Relaxed structures from a DFT study of Ni on As's site in As2Se3 (P21/c)

They can include metastable forms and reference structures, such as a clean host or a free molecule. Learned potentials proposed many of the starting structures, and made any amorphous part.

A periodic cell (As23NiSe36, charge -3), relaxed in r2SCAN+rVV10 with forces of up to 0.10 eV/Å left:
60
Lattice="0 9.9959 0 0.1042 0 12.0943 12.9675 0 0.0064" pbc="T T T"
As 12.259 6.695 0.062
As 3.823 6.676 0.173
As 8.263 6.81 0.155
Se 0.117 8.669 1.238
Se 4.434 8.744 1.192
Se 8.674 8.871 1.284
Se 1.966 1.967 1.507
Se 6.241 1.976 1.461
Se 10.609 2.031 1.492
Se 6.633 5.888 1.845
Se 2.33 5.796 1.87
Se 10.771 5.878 1.9
As 1.675 7.901 2.899
As 6.04 7.983 2.858
As 10.294 8.021 2.877
As 0.565 3.036 3.149
As 9.107 3.076 3.123
As 4.776 2.94 3.197
Se 12.866 0.965 4.15
Se 4.2 0.843 4.239
Se 8.525 0.951 4.164
Se 0.242 6.885 4.593
Se 4.634 6.964 4.604
Se 8.869 7.072 4.634
Se 2.196 3.797 4.8
Se 10.623 3.904 4.794
Se 6.319 3.78 4.887
As 2.588 1.722 5.921
As 7.043 1.752 5.921
As 11.35 1.87 5.894
As 10.273 8.388 6.148
As 6.015 8.198 6.2
As 1.506 7.925 6.375
Se 2.636 5.924 7.203
Se 6.734 6.161 7.249
Se 12.721 3.165 7.34
Se 11.144 6.479 7.257
Se 8.486 2.923 7.537
Se 4.088 2.776 7.559
Se 12.695 0.086 7.869
Se 4.494 8.987 7.932
Se 8.772 9.132 7.915
As 12.931 7.74 8.403
As 4.008 6.836 8.934
As 8.324 6.982 8.912
Ni 12.093 1.92 9.185
As 2.616 1.88 9.298
As 7.102 1.919 9.286
Se 11.118 3.815 10.096
Se 6.441 4.036 10.246
Se 2.124 4.009 10.27
Se 2.49 7.8 10.612
Se 6.887 7.948 10.64
Se 10.986 7.933 10.75
Se 4.261 1.109 10.929
Se 8.702 1.171 10.905
Se 12.818 1.004 11.105
As 9.537 3.248 11.786
As 0.559 3.084 11.967
As 4.92 3.168 11.952

A periodic cell (As23NiSe36, charge -2, atomic moments summing to 1 μB), relaxed in r2SCAN+rVV10:
60
Lattice="0 9.9959 0 0.1042 0 12.0943 12.9675 0 0.0064" pbc="T T T"
As 12.3 6.732 0.1
As 8.106 6.803 0.126
As 3.711 6.706 0.157
Se 8.716 8.891 1.133
Se 4.376 8.78 1.175
Se 0.013 8.861 1.193
Se 6.274 1.976 1.444
Se 2.045 1.934 1.469
Se 10.652 1.98 1.55
Se 2.185 5.914 1.847
Se 6.598 5.932 1.843
Se 10.792 5.971 1.851
As 5.952 8.032 2.841
As 1.535 8.079 2.841
As 10.293 8.13 2.828
As 0.597 2.869 3.173
As 4.783 2.953 3.158
As 9.204 2.984 3.233
Se 12.979 0.789 4.216
Se 4.255 0.853 4.227
Se 8.528 0.869 4.209
Se 8.885 7.059 4.546
Se 0.187 6.996 4.576
Se 4.561 6.996 4.565
Se 2.179 3.783 4.797
Se 6.331 3.803 4.83
Se 10.754 3.735 4.898
As 2.708 1.762 5.936
As 6.988 1.76 5.875
As 11.483 1.74 6.105
As 1.584 8.206 6.182
As 5.958 8.196 6.186
As 10.299 8.238 6.159
Se 2.234 6.146 7.237
Se 6.657 6.159 7.242
Se 10.896 6.177 7.237
Se 8.452 2.973 7.412
Se 4.132 2.941 7.538
Se 12.813 2.955 7.59
Se 4.43 9.016 7.897
Se 0.091 9.088 7.896
Se 8.76 9.088 7.864
As 3.81 6.899 8.903
As 8.207 6.981 8.92
As 12.438 6.98 8.925
As 7.328 1.925 9.261
As 2.674 1.968 9.269
Ni 11.462 2.345 9.372
Se 6.619 3.985 10.285
Se 2.195 4.093 10.268
Se 9.451 1.42 10.452
Se 11.094 4.409 10.622
Se 2.434 7.94 10.628
Se 6.773 7.994 10.619
Se 11.081 8.081 10.62
Se 4.324 1.143 10.867
Se 12.919 1.194 10.874
As 4.982 3.176 11.928
As 0.642 3.122 11.974
As 9.493 3.31 11.999

A periodic cell (As23NiSe36, atomic moments summing to 0.9 μB), relaxed in r2SCAN+rVV10:
60
Lattice="0 9.9959 0 0.1042 0 12.0943 12.9675 0 0.0064" pbc="T T T"
As 3.73 6.731 0.14
As 8.086 6.783 0.127
As 12.392 6.787 0.137
Se 0.074 8.862 1.135
Se 8.715 8.851 1.146
Se 4.395 8.786 1.174
Se 6.306 1.948 1.465
Se 1.836 1.978 1.455
Se 10.683 2.075 1.545
Se 2.185 5.918 1.845
Se 6.583 5.915 1.841
Se 10.866 5.958 1.86
As 5.958 8.012 2.848
As 1.622 8.055 2.826
As 10.299 8.094 2.828
As 4.858 2.95 3.184
As 0.516 3.002 3.241
As 9.228 3.038 3.251
Se 4.269 0.85 4.221
Se 8.59 0.899 4.177
Se 12.911 0.907 4.307
Se 0.23 7.02 4.549
Se 4.569 6.973 4.565
Se 8.92 7.039 4.555
Se 2.181 3.797 4.832
Se 6.387 3.792 4.858
Se 10.723 3.805 4.984
As 7.065 1.725 5.875
As 2.756 1.754 5.932
As 11.384 1.749 6.059
As 1.653 8.214 6.161
As 5.978 8.184 6.168
As 10.327 8.242 6.164
Se 2.277 6.153 7.22
Se 6.668 6.153 7.237
Se 10.963 6.202 7.239
Se 4.192 2.932 7.543
Se 8.5 2.961 7.477
Se 12.695 2.955 7.705
Se 4.475 9.016 7.892
Se 0.167 9.069 7.894
Se 8.771 9.085 7.861
As 3.846 6.91 8.893
As 8.218 6.979 8.906
As 12.524 6.967 8.923
As 2.748 1.95 9.259
As 7.284 1.889 9.268
Ni 11.205 2.238 9.359
Se 6.642 3.963 10.28
Se 2.197 4.059 10.278
Se 10.737 4.333 10.322
Se 9.344 1.314 10.583
Se 2.464 7.957 10.609
Se 6.787 7.992 10.612
Se 11.118 8.017 10.616
Se 12.784 1.225 10.772
Se 4.331 1.137 10.904
As 0.567 3.199 11.9
As 5.027 3.163 11.951
As 9.397 3.311 12.013

A periodic cell (As23NiSe36, atomic moments summing to 2.4 μB), relaxed in r2SCAN+rVV10 with forces of up to 0.17 eV/Å left:
60
Lattice="0 9.9959 0 0.1042 0 12.0943 12.9675 0 0.0064" pbc="T T T"
As 3.732 6.737 0.149
As 8.079 6.774 0.124
As 12.369 6.783 0.133
Se 8.705 8.851 1.135
Se 0.061 8.844 1.176
Se 4.388 8.792 1.181
Se 1.961 1.98 1.516
Se 6.26 1.964 1.464
Se 10.673 2.005 1.517
Se 6.572 5.92 1.848
Se 2.185 5.933 1.857
Se 10.853 5.964 1.865
As 10.268 8.092 2.838
As 5.954 8.022 2.857
As 1.609 8.057 2.861
As 0.551 3.009 3.223
As 4.799 2.986 3.166
As 9.183 2.995 3.184
Se 8.522 0.873 4.14
Se 4.235 0.883 4.221
Se 12.938 0.903 4.258
Se 0.207 7.024 4.576
Se 4.556 6.99 4.574
Se 8.891 7.027 4.564
Se 2.166 3.816 4.848
Se 6.376 3.791 4.823
Se 10.681 3.75 4.907
As 7.018 1.73 5.852
As 2.723 1.775 5.942
As 11.346 1.687 5.967
As 1.619 8.216 6.197
As 5.953 8.193 6.19
As 10.303 8.214 6.176
Se 2.251 6.155 7.247
Se 6.651 6.152 7.235
Se 10.939 6.167 7.242
Se 8.493 2.95 7.395
Se 4.166 2.946 7.553
Se 12.662 2.882 7.575
Se 4.447 9.039 7.909
Se 0.111 9.094 7.906
Se 8.756 9.082 7.865
As 3.833 6.924 8.905
As 8.2 6.972 8.908
As 12.484 6.979 8.922
As 7.341 1.897 9.223
As 2.713 1.994 9.271
Ni 11.469 2.263 9.475
Se 6.669 3.965 10.26
Se 2.16 4.096 10.31
Se 9.416 1.324 10.471
Se 10.956 4.337 10.464
Se 2.452 7.966 10.627
Se 6.775 7.983 10.615
Se 11.098 8.039 10.632
Se 12.982 1.215 10.816
Se 4.296 1.162 10.899
As 5.04 3.189 11.919
As 0.646 3.203 12.017
As 9.457 3.266 11.975

A periodic cell (As23NiSe36, charge +2, atomic moments summing to 2.3 μB), relaxed in r2SCAN+rVV10 with forces of up to 0.12 eV/Å left:
60
Lattice="0 9.9959 0 0.1042 0 12.0943 12.9675 0 0.0064" pbc="T T T"
As 8.011 6.723 0.195
As 3.748 6.763 0.215
As 12.609 6.525 0.417
Se 0.031 8.785 1.116
Se 8.796 8.78 1.139
Se 4.406 8.852 1.173
Se 6.269 2.03 1.416
Se 1.924 2.059 1.471
Se 10.615 2.147 1.46
Se 6.517 5.966 1.942
Se 2.259 6.016 2.015
Se 10.945 5.849 2.068
As 5.944 8.112 2.891
As 10.362 8.059 2.857
As 1.638 8.195 2.873
As 4.829 3.057 3.126
As 0.486 3.057 3.192
As 9.104 3.067 3.178
Se 4.219 0.949 4.141
Se 8.483 0.906 4.06
Se 12.848 0.897 4.094
Se 4.507 7.127 4.603
Se 8.942 7.1 4.63
Se 0.266 7.155 4.624
Se 6.388 3.825 4.811
Se 2.048 3.831 4.871
Se 10.65 3.763 4.896
As 11.193 1.588 5.758
As 7.001 1.733 5.814
As 2.721 1.776 5.878
As 5.945 8.286 6.226
As 10.406 8.201 6.259
As 1.633 8.354 6.276
Se 11.094 6.088 7.205
Se 2.316 6.242 7.221
Se 6.583 6.205 7.224
Se 8.485 2.938 7.363
Se 12.622 2.455 7.494
Se 4.14 2.939 7.504
Se 8.86 9.024 7.963
Se 4.465 9.082 7.99
Se 0.094 9.031 8.091
As 12.77 6.744 8.818
As 8.148 6.929 8.916
As 3.861 6.957 8.965
As 7.289 1.911 9.184
As 2.712 1.991 9.247
Ni 11.328 2.277 9.403
Se 6.616 3.988 10.186
Se 2.136 4.114 10.224
Se 10.785 4.419 10.297
Se 9.375 1.46 10.492
Se 11.103 7.126 10.713
Se 2.416 7.935 10.685
Se 6.778 7.97 10.658
Se 12.828 1.297 10.838
Se 4.283 1.196 10.89
As 5.015 3.245 11.881
As 0.648 3.264 11.958
As 9.348 3.408 12

A periodic cell (As23NiSe36, charge +2, atomic moments summing to 0.8 μB), relaxed in r2SCAN+rVV10 with forces of up to 0.18 eV/Å left:
60
Lattice="0 9.9959 0 0.1042 0 12.0943 12.9675 0 0.0064" pbc="T T T"
As 3.75 6.789 0.12
As 8.054 6.803 0.126
As 12.41 7.122 0.073
Se 4.402 8.807 1.224
Se 8.592 8.845 1.247
Se 0.124 9.074 1.241
Se 6.335 2.091 1.445
Se 10.687 2.011 1.494
Se 1.981 2.101 1.55
Se 2.074 5.96 1.723
Se 10.959 6.087 1.713
Se 6.547 5.883 1.816
As 1.711 8.053 2.836
As 10.247 8.1 2.846
As 5.946 7.963 2.886
As 0.35 2.944 3.074
As 4.983 3.091 3.189
As 9.204 3.051 3.18
Se 8.703 0.92 4.204
Se 12.79 0.876 4.172
Se 4.364 0.955 4.151
Se 0.266 7.066 4.543
Se 4.518 6.919 4.574
Se 8.937 6.988 4.571
Se 10.724 3.935 4.827
Se 6.563 3.822 4.852
Se 1.858 3.69 5.063
As 7.159 1.741 5.892
As 11.542 1.941 5.927
As 2.948 1.622 5.959
As 5.982 8.143 6.134
As 1.694 8.306 6.109
As 10.278 8.257 6.171
Se 0.367 3.361 6.886
Se 6.586 6.121 7.26
Se 2.17 6.299 7.312
Se 11.055 6.308 7.332
Se 8.59 2.932 7.499
Se 4.294 2.978 7.483
Se 0.179 9.363 7.726
Se 4.509 9.104 7.839
Se 8.674 9.071 7.821
As 3.868 7.029 8.889
As 8.139 6.975 8.898
As 12.585 7.336 8.878
As 7.19 1.945 9.175
As 2.872 2.021 9.233
Se 11.175 3.211 10.067
Se 6.679 4.043 10.24
Se 2.205 4.112 10.244
Ni 11.138 0.891 10.448
Se 6.731 7.987 10.612
Se 2.55 8.107 10.619
Se 11.034 8.457 10.551
Se 0.376 0.944 10.808
Se 8.797 1.063 10.883
Se 4.386 1.23 10.94
As 0.613 3.156 11.817
As 9.532 3.194 11.83
As 5.065 3.303 11.916

A periodic cell (As23NiSe36, atomic moments summing to 0.9 μB), relaxed in r2SCAN+rVV10 with forces of up to 0.17 eV/Å left:
60
Lattice="0 9.9959 0 0.1042 0 12.0943 12.9675 0 0.0064" pbc="T T T"
As 3.766 6.741 0.13
As 8.11 6.781 0.12
As 12.425 6.764 0.131
Se 0.102 8.843 1.125
Se 4.424 8.8 1.163
Se 8.765 8.833 1.151
Se 1.783 2 1.442
Se 6.244 1.975 1.462
Se 10.615 2.072 1.537
Se 2.232 5.923 1.84
Se 6.605 5.929 1.839
Se 10.891 5.954 1.856
As 5.986 8.027 2.841
As 1.656 8.054 2.822
As 10.342 8.085 2.842
As 0.452 3.001 3.232
As 4.804 2.968 3.191
As 9.159 3.037 3.241
Se 4.216 0.856 4.204
Se 8.515 0.901 4.17
Se 12.858 0.891 4.277
Se 0.273 7.009 4.547
Se 4.598 6.993 4.561
Se 8.944 7.026 4.552
Se 2.1 3.796 4.843
Se 6.336 3.8 4.871
Se 10.663 3.776 4.981
As 2.7 1.745 5.919
As 7.011 1.725 5.883
As 11.32 1.705 6.029
As 1.682 8.211 6.164
As 6.011 8.193 6.169
As 10.365 8.216 6.162
Se 2.336 6.152 7.209
Se 6.698 6.16 7.234
Se 10.998 6.168 7.228
Se 4.119 2.924 7.545
Se 8.466 2.945 7.494
Se 12.613 2.884 7.706
Se 4.507 9.024 7.894
Se 0.196 9.054 7.894
Se 8.816 9.086 7.854
As 3.89 6.914 8.893
As 12.559 6.941 8.91
As 8.254 6.983 8.9
As 2.676 1.937 9.261
As 7.196 1.89 9.268
Ni 11.087 2.2 9.35
Se 6.568 3.979 10.265
Se 2.118 4.058 10.255
Se 10.68 4.321 10.322
Se 9.231 1.304 10.608
Se 2.489 7.957 10.598
Se 6.827 8.006 10.603
Se 11.151 7.986 10.604
Se 12.688 1.216 10.771
Se 4.261 1.149 10.917
As 0.493 3.198 11.879
As 4.96 3.183 11.944
As 9.329 3.319 12.009

A periodic cell (As23NiSe36, charge -2, atomic moments summing to 0.9 μB), relaxed in r2SCAN+rVV10 with forces of up to 0.12 eV/Å left:
60
Lattice="0 9.9959 0 0.1042 0 12.0943 12.9675 0 0.0064" pbc="T T T"
As 3.676 6.688 0.131
As 8.061 6.741 0.132
As 12.254 6.715 0.084
Se 12.962 8.814 1.129
Se 4.337 8.749 1.163
Se 8.657 8.825 1.158
Se 6.316 1.865 1.41
Se 2.013 1.922 1.455
Se 10.664 1.946 1.491
Se 2.111 5.883 1.806
Se 6.534 5.88 1.837
Se 10.765 5.931 1.846
As 1.526 8.029 2.794
As 5.912 7.991 2.83
As 10.242 8.07 2.832
As 4.874 2.874 3.136
As 0.671 2.956 3.13
As 9.225 2.917 3.201
Se 4.324 0.812 4.24
Se 0.057 0.878 4.209
Se 8.603 0.835 4.259
Se 0.164 6.987 4.543
Se 4.524 6.965 4.557
Se 8.856 7.001 4.552
Se 2.36 3.815 4.687
Se 6.435 3.757 4.796
Se 10.757 3.737 4.863
As 2.758 1.812 5.906
As 7.076 1.757 5.933
As 11.565 1.776 6.014
As 1.575 8.202 6.145
As 5.93 8.173 6.167
As 10.249 8.208 6.165
Se 2.2 6.139 7.206
Se 6.597 6.124 7.217
Se 10.898 6.159 7.227
Se 0.094 3.086 7.304
Se 4.199 2.963 7.522
Se 8.528 2.96 7.495
Se 4.406 9.001 7.877
Se 8.716 9.038 7.874
Se 0.084 9.065 7.866
As 3.78 6.884 8.875
As 8.159 6.919 8.896
As 12.429 6.965 8.917
As 2.736 1.983 9.241
As 7.219 1.94 9.274
Ni 12.223 2.944 9.419
Se 6.55 4.027 10.276
Se 2.264 4.085 10.287
Se 10.804 4.379 10.491
Se 2.413 7.93 10.605
Se 6.739 7.931 10.609
Se 11.037 8.053 10.6
Se 4.348 1.115 10.849
Se 8.953 1.22 10.772
Se 12.867 1.158 10.758
As 0.535 3.084 11.835
As 4.996 3.127 11.951
As 9.376 3.24 12.001

A periodic cell (As23NiSe36, charge -2, atomic moments summing to 0.9 μB), relaxed in r2SCAN+rVV10 with forces of up to 0.13 eV/Å left:
60
Lattice="0 9.9959 0 0.1042 0 12.0943 12.9675 0 0.0064" pbc="T T T"
As 3.713 6.698 0.145
As 12.292 6.743 0.089
As 8.097 6.752 0.158
Se 0.033 8.834 1.118
Se 4.39 8.758 1.171
Se 8.689 8.842 1.177
Se 6.301 1.868 1.437
Se 1.961 1.955 1.459
Se 10.658 1.98 1.511
Se 2.148 5.915 1.829
Se 6.571 5.881 1.862
Se 10.815 5.968 1.862
As 5.953 7.995 2.849
As 1.568 8.066 2.803
As 10.274 8.097 2.854
As 4.875 2.884 3.163
As 9.212 2.937 3.227
As 0.635 2.991 3.163
Se 0.037 0.902 4.211
Se 4.3 0.821 4.251
Se 8.604 0.844 4.272
Se 0.202 7.027 4.549
Se 4.552 6.974 4.569
Se 8.9 7.022 4.576
Se 2.342 3.832 4.705
Se 6.42 3.756 4.834
Se 10.74 3.761 4.892
As 2.741 1.823 5.917
As 7.079 1.748 5.953
As 11.564 1.803 6.036
As 1.614 8.23 6.161
As 5.967 8.18 6.176
As 10.29 8.237 6.186
Se 6.64 6.135 7.23
Se 2.235 6.163 7.216
Se 10.953 6.182 7.233
Se 0.092 3.111 7.323
Se 4.183 2.965 7.538
Se 8.52 2.953 7.524
Se 4.45 9.005 7.892
Se 8.746 9.046 7.891
Se 0.138 9.101 7.891
As 3.818 6.891 8.89
As 8.203 6.923 8.912
As 12.474 6.997 8.927
As 7.194 1.934 9.299
As 2.71 2.006 9.261
Ni 12.063 2.952 9.358
Se 6.524 4.026 10.293
Se 2.272 4.113 10.308
Se 10.72 4.402 10.495
Se 2.451 7.939 10.618
Se 6.775 7.926 10.623
Se 11.076 8.084 10.607
Se 8.911 1.233 10.82
Se 12.816 1.261 10.767
Se 4.312 1.13 10.876
As 0.556 3.139 11.888
As 4.984 3.138 11.978
As 9.336 3.266 12.035

A periodic cell (As23NiSe36, charge -3), relaxed in r2SCAN+rVV10 with forces of up to 0.15 eV/Å left:
60
Lattice="0 9.9959 0 0.1042 0 12.0943 12.9675 0 0.0064" pbc="T T T"
As 3.704 6.726 0.125
As 8.131 6.837 0.07
Se 8.731 8.916 1.104
Se 0.034 8.783 1.155
Se 4.378 8.779 1.168
Se 6.187 1.918 1.562
Se 1.97 1.928 1.683
Se 10.81 1.673 1.752
Se 2.176 5.867 1.803
Se 6.61 5.939 1.779
Se 10.724 5.943 1.784
As 1.532 8.002 2.804
As 5.972 8.015 2.819
As 10.321 8.115 2.772
As 4.675 2.909 3.23
As 9.295 2.85 3.222
As 0.52 2.901 3.311
Se 8.478 0.832 4.283
Se 4.16 0.851 4.378
Se 0.163 6.963 4.545
Se 4.573 6.983 4.535
Se 8.897 7.063 4.484
Se 12.932 0.881 4.555
Se 6.319 3.8 4.817
Se 2.111 3.866 4.91
Se 10.692 3.729 4.975
As 6.951 1.79 5.923
As 2.673 1.872 6.08
As 1.543 8.234 6.15
As 10.306 8.306 6.077
As 5.977 8.179 6.157
As 11.381 1.792 6.307
Se 6.67 6.149 7.219
Se 2.223 6.181 7.245
Se 10.807 6.228 7.163
Se 8.38 3.006 7.479
Se 4.144 3.061 7.635
Se 8.726 9.144 7.75
Se 13.008 9.128 7.778
Se 12.584 3.08 7.894
Se 4.446 9.042 7.853
As 3.808 6.937 8.876
As 12.358 6.857 8.899
As 8.245 7.045 8.854
As 7.317 1.886 9.339
As 2.629 2.044 9.315
Ni 11.577 2.76 10.129
Se 10.9 4.95 10.235
Se 9.489 1.26 10.334
Se 2.187 4.122 10.411
Se 6.735 3.927 10.472
Se 2.419 7.957 10.601
Se 6.792 8.04 10.564
Se 11.117 8.145 10.571
Se 13.055 1.093 10.859
Se 4.254 1.157 10.912
As 10.019 3.01 11.877
As 0.506 3.088 11.94
As 4.987 3.146 11.995
As 12.324 6.623 12.076

A periodic cell (As23NiSe36, charge -2, atomic moments summing to 0.9 μB), relaxed in r2SCAN+rVV10 with forces of up to 0.15 eV/Å left:
60
Lattice="0 9.9959 0 0.1042 0 12.0943 12.9675 0 0.0064" pbc="T T T"
As 3.712 6.749 0.146
As 8.129 6.823 0.101
As 12.324 6.76 0.103
Se 8.689 8.902 1.147
Se 4.392 8.798 1.185
Se 0.063 8.865 1.195
Se 6.255 1.953 1.518
Se 10.784 1.848 1.613
Se 1.977 1.968 1.62
Se 6.601 5.921 1.8
Se 10.777 6.007 1.829
Se 2.205 5.904 1.852
As 1.563 8.03 2.848
As 5.964 8.002 2.84
As 10.275 8.139 2.831
As 9.261 2.941 3.158
As 4.775 2.953 3.204
As 0.527 2.928 3.325
Se 8.499 0.87 4.172
Se 4.197 0.871 4.299
Se 12.936 0.854 4.428
Se 8.892 7.035 4.526
Se 0.18 6.976 4.562
Se 4.562 6.961 4.551
Se 6.352 3.806 4.831
Se 10.7 3.728 4.918
Se 2.116 3.846 4.926
As 7.005 1.759 5.868
As 2.706 1.82 6.026
As 10.316 8.235 6.124
As 11.315 1.722 6.158
As 1.557 8.22 6.185
As 5.959 8.169 6.168
Se 6.63 6.139 7.242
Se 10.88 6.179 7.223
Se 2.206 6.166 7.278
Se 8.437 2.973 7.431
Se 4.158 3.006 7.613
Se 12.415 2.95 7.83
Se 8.732 9.088 7.778
Se 13.025 9.122 7.837
Se 4.428 9.025 7.864
As 3.803 6.928 8.904
As 12.436 6.913 8.93
As 8.211 7.003 8.876
As 7.302 1.868 9.245
As 2.674 2.033 9.321
Ni 11.211 2.598 9.948
Se 9.334 1.111 10.413
Se 6.726 3.93 10.362
Se 2.222 4.121 10.4
Se 11.07 4.848 10.4
Se 2.435 7.99 10.624
Se 6.786 8.009 10.587
Se 11.145 8.136 10.616
Se 4.303 1.167 10.914
Se 12.913 1.252 10.939
As 9.787 3.062 11.823
As 5.037 3.18 11.96
As 0.656 3.147 12.079

A periodic cell (As47NiSe72, charge -1, atomic moments summing to 1.7 μB), relaxed in r2SCAN+rVV10:
120
Lattice="0.1042 9.9959 12.0943 -0.1042 9.9959 -12.0943 -12.9675 9.9959 -0.0064" pbc="T T T"
Se -2.464 12.041 -10.638
Se -6.44 15.931 -10.257
As -11.386 18.036 -9.25
As -3.881 13.037 -8.913
Se -4.519 10.91 -7.965
Se -0.109 10.914 -7.892
Se -12.782 17.016 -7.518
Se -8.432 17.015 -7.524
Se -6.656 13.814 -7.259
Se -2.325 13.774 -7.226
As -5.998 11.756 -6.232
As -10.316 21.781 -6.184
As -1.648 11.741 -6.119
As -2.711 8.248 -5.926
As -7.031 18.237 -5.921
As -11.388 18.258 -5.922
Se -2.082 6.201 -4.859
Se -10.716 16.205 -4.879
Se -6.369 16.192 -4.866
Se -2.094 16.206 -4.868
Se -4.526 12.972 -4.676
Se -8.848 12.97 -4.578
Se -8.934 22.983 -4.568
Se -0.338 12.926 -4.533
Se -4.258 9.097 -4.228
Se -12.892 19.1 -4.196
Se -8.546 19.087 -4.203
Se -4.248 19.119 -4.214
As -4.84 6.99 -3.2
As -0.496 6.979 -3.199
As -9.148 16.974 -3.206
As -4.798 16.998 -3.199
As -0.541 17.006 -3.186
As -5.735 11.926 -2.867
As -10.264 11.978 -2.856
As -6.007 21.984 -2.851
As -10.404 21.992 -2.849
Ni -1.739 12.275 -2.74
Se -10.841 14.098 -1.859
Se -2.25 4.112 -1.849
Se -6.397 14.003 -1.841
Se -10.915 24.107 -1.835
Se -2.168 14.363 -1.66
Se -3.732 11.321 -1.55
Se -6.243 8.016 -1.483
Se -1.91 7.972 -1.479
Se -10.548 17.988 -1.479
Se -6.223 17.989 -1.473
Se -1.907 18.096 -1.473
Se -0.074 1.224 -1.176
Se -8.693 11.173 -1.206
Se -0.194 11.229 -1.243
Se -8.79 21.189 -1.203
Se -4.424 21.208 -1.187
As -7.987 13.202 -0.161
As -3.769 3.264 -0.135
As -12.37 13.268 -0.141
As -3.605 13.295 -0.112
As -12.475 23.18 -0.145
As -8.145 23.232 -0.149
As -4.838 6.794 0.111
As -0.509 6.781 0.134
As -9.154 16.756 0.122
As -4.811 16.775 0.128
As -0.545 16.782 0.102
As -9.18 26.743 0.129
Se -4.187 8.863 1.129
Se -12.802 18.842 1.142
Se -8.529 8.805 1.176
Se -8.503 18.807 1.172
Se -4.2 18.83 1.193
Se -12.85 28.824 1.183
Se -10.99 12.029 1.45
Se -6.723 22.014 1.443
Se -6.643 11.959 1.459
Se -2.261 12.01 1.517
Se -11.001 21.985 1.478
Se -10.672 15.919 1.839
Se -6.331 15.911 1.838
Se -2.045 15.941 1.841
Se -10.706 25.911 1.84
Se -2.038 5.961 1.852
As -6.942 8.045 2.839
As -2.63 8.09 2.823
As -11.272 18.039 2.836
As -6.943 18.016 2.845
As -2.611 18.055 2.851
As -12.39 13.022 3.198
As -8.067 12.987 3.173
As -3.723 13.012 3.191
As -12.38 23.014 3.183
As -8.128 23.014 3.169
Se -8.667 10.893 4.208
Se -4.334 10.909 4.214
Se -0.011 10.918 4.229
Se -8.675 20.898 4.194
Se -4.018 7.056 4.553
Se -12.685 17.022 4.554
Se -8.349 16.995 4.565
Se -4.008 17.02 4.573
Se -10.768 13.824 4.807
Se -6.511 13.802 4.84
Se -2.195 13.816 4.886
Se -10.812 23.802 4.867
As -5.872 11.762 5.913
As -1.531 11.771 5.934
As -10.172 21.757 5.923
As -2.622 8.267 6.168
As -11.28 18.232 6.161
As -6.961 18.229 6.165
Se -10.666 16.178 7.228
Se -6.296 16.186 7.221
Se -4.492 13 7.521
Se -0.134 13.007 7.53
Se -12.785 19.105 7.877
Se -8.475 19.065 7.884
As -9.081 16.949 8.888
As -1.541 11.994 9.249
Se -6.502 14.097 10.244
Se -10.459 17.987 10.618

A periodic cell (As47NiSe72, charge +1), relaxed in r2SCAN+rVV10:
120
Lattice="0.1042 9.9959 12.0943 -0.1042 9.9959 -12.0943 -12.9675 9.9959 -0.0064" pbc="T T T"
Se -2.486 12.037 -10.618
Se -6.427 15.935 -10.261
As -11.337 18.03 -9.231
As -3.909 13.035 -8.906
Se -4.528 10.895 -7.968
Se -0.166 10.898 -7.839
Se -12.753 17.002 -7.523
Se -8.424 17.005 -7.527
Se -6.627 13.807 -7.219
Se -2.389 13.756 -7.15
As -5.99 11.72 -6.226
As -1.78 11.654 -6.155
As -10.319 21.759 -6.172
As -2.686 8.213 -5.936
As -11.363 18.227 -5.914
As -7.034 18.232 -5.922
Se -2.073 6.173 -4.861
Se -10.702 16.171 -4.88
Se -6.379 16.185 -4.865
Se -2.024 16.178 -4.865
Se -4.498 12.923 -4.591
Se -8.913 12.967 -4.584
Se -8.936 22.985 -4.561
Se -0.525 12.827 -4.389
Se -4.221 9.097 -4.235
Se -12.88 19.068 -4.201
Se -8.542 19.074 -4.195
Se -4.207 19.09 -4.199
As -4.82 6.996 -3.205
As -0.489 6.953 -3.201
As -9.143 16.957 -3.204
As -4.809 16.979 -3.205
As -0.431 16.965 -3.215
As -5.89 11.942 -2.852
As -10.327 11.965 -2.855
Ni -2.085 12.231 -2.841
As -10.362 22.004 -2.841
As -6.01 21.976 -2.839
Se -2.259 4.096 -1.854
Se -10.96 24.121 -1.863
Se -6.489 14.031 -1.85
Se -10.906 14.076 -1.839
Se -2.342 14.242 -1.772
Se -6.209 8.045 -1.484
Se -1.909 7.966 -1.492
Se -3.862 11.354 -1.517
Se -1.876 17.89 -1.465
Se -10.555 17.985 -1.493
Se -6.216 17.978 -1.474
Se -0.489 11.391 -1.367
Se -0.115 1.19 -1.172
Se -8.74 11.178 -1.197
Se -8.796 21.21 -1.176
Se -4.431 21.204 -1.173
As -8.081 13.219 -0.153
As -12.531 23.299 -0.196
As -3.776 3.267 -0.135
As -12.438 13.239 -0.124
As -8.118 23.259 -0.131
As -3.737 13.317 -0.03
As -4.82 6.801 0.11
As -0.509 6.768 0.122
As -4.837 16.748 0.135
As -9.167 16.766 0.119
As -9.148 26.765 0.123
As -0.432 16.748 0.163
Se -4.177 8.86 1.148
Se -12.853 18.856 1.101
Se -8.506 8.822 1.18
Se -8.491 18.818 1.155
Se -4.148 18.79 1.167
Se -12.803 28.815 1.19
Se -11.155 21.998 1.366
Se -11.057 12.025 1.502
Se -6.698 11.996 1.461
Se -2.358 12.064 1.524
Se -6.705 22.023 1.455
Se -10.694 15.968 1.847
Se -10.651 25.913 1.849
Se -2.025 5.958 1.856
Se -6.35 15.916 1.855
Se -1.97 15.89 1.864
As -6.927 8.042 2.844
As -2.606 8.082 2.835
As -6.939 18.037 2.84
As -2.584 18.008 2.843
As -11.27 18.105 2.802
As -12.466 13.023 3.239
As -8.102 13.023 3.193
As -12.48 23.018 3.168
As -8.093 23.028 3.191
As -3.801 13.051 3.254
Se -8.708 10.911 4.2
Se -4.384 10.918 4.216
Se -0.08 10.907 4.184
Se -8.665 20.91 4.194
Se -12.653 17.067 4.538
Se -3.991 7.036 4.566
Se -8.353 17.036 4.563
Se -3.998 17 4.563
Se -10.86 23.786 4.809
Se -10.88 13.813 4.888
Se -6.549 13.808 4.87
Se -2.223 13.815 4.907
As -5.903 11.757 5.935
As -1.564 11.752 5.93
As -10.21 21.75 5.894
As -2.587 8.237 6.179
As -11.256 18.278 6.154
As -6.944 18.251 6.162
Se -10.602 16.22 7.196
Se -6.285 16.205 7.218
Se -4.506 12.993 7.526
Se -0.155 12.978 7.519
Se -12.764 19.104 7.895
Se -8.447 19.105 7.885
As -9.042 16.991 8.885
As -1.57 11.974 9.244
Se -6.504 14.1 10.243
Se -10.444 18.002 10.616
